zinc-blende ZnS, at 6 GPa | GLLB-SC | electron effective mass m* 0.21 m_e [experimental value: ZnS (zincblende, F-43m) at ambient pressure: electron mass = 0.3 m_e (298 K)]
AlBNAs in R3m, No. 160 | PBE+rVV10L (remark: doubtful: the gap is so narrow that the bands may be inverted) | electron effective mass m* 0.35 m_e
AlNaSi in P4/nmm, No. 129 | r2SCAN (remark: doubtful) | unscreened plasma frequency along c 0.338 eV
palladium silicide (Pd$_{2}$Si) in Fm-3m, No. 225 | PET-OMAD-S (machine-learned potential) (remark: without LO-TO splitting) | highest Γ-point phonon frequency 320 cm-1
AlB2-type vanadium diboride, -0.75% uniaxial strain along [11-20] | PBEsol | unit cell dimension a 2.978 Å | unit-cell parameter c 2.993 Å | crystallographic density D$_{x}$ 5.266 g cm⁻³ | mean nearest-neighbour (NN) spacing 1.900 Å | shortest V–neighbor distance in the first coordination shell 2.273 Å | longest center-to-vertex distance in the V coordination polyhedron 2.283 Å [experimental value: unstrained VB2 (AlB2 type, P6/mmm): a = 2.998, c = 3.057 Å, density = 5.1 g/cm³ (X-ray density)]
γ-lithium metaborate | PBEsol | unit cell dimension a 4.188 Å | unit-cell parameter c 6.537 Å | crystallographic density D$_{x}$ 2.882 g cm⁻³ | mean nearest-neighbour (NN) spacing 1.602 Å | shortest O–neighbor distance in the first coordination shell 1.486 Å | longest center-to-vertex distance in the O coordination polyhedron 1.486 Å [experimental value: a = 4.196, c = 6.511 Å (X-ray diffraction); LiBO2 (phase not stated): density = 2.18 g/cm³ (298 K, monoclinic)]
boron nitride (BN) in F-43m, No. 216, -4.5% biaxial strain in the (001) plane, other dimensions held | PBE (remark: without LO-TO splitting) | highest Γ-point phonon frequency 1182 cm-1 [experimental value: unstrained BN (zinc blende, F-43m): highest zone-centre phonon = 1055 cm⁻¹ (UV Raman)]
Al$_{3}$Pt$_{2}$ in P-3m1, No. 164, -3% biaxial strain in the (0001) plane | PW91 | volume per atom 16 Å3/atom
germanium carbide (GeC) in R-3m, No. 166, -1.2% uniaxial strain along [0001] | RPBE | volume per atom 13 Å3/atom
ordered Hf$_{0.5}$Ti$_{0.5}$C in P4/mmm, No. 123 | PBEsol | (ρλ)_avg over directions 25.30 10⁻¹⁶ Ω m² | product of resistivity and electron mean free path in the ab plane 25.73 10⁻¹⁶ Ω m² | (ρλ)_c 24.48 10⁻¹⁶ Ω m² | Poisson's ratio ν$_{H}$ in the Hill approximation 0.204 | longitudinal wave speed c$_{L}$ in a polycrystal 7.317 km s⁻¹ | transverse acoustic velocity v$_{T}$ in polycrystalline form 4.464 km s⁻¹
B1 barium oxide | LDA | volume per atom 20 Å3/atom
ordered Ge$_{0.5}$Si$_{0.5}$O$_{2}$ in I4$_{1}$/a, No. 88, on the lattice of ZrSiO4 | PBEsol | mean nearest-neighbour (NN) spacing 1.765 Å | average distance from the Ge site to its 8 nearest neighbors 2.176 Å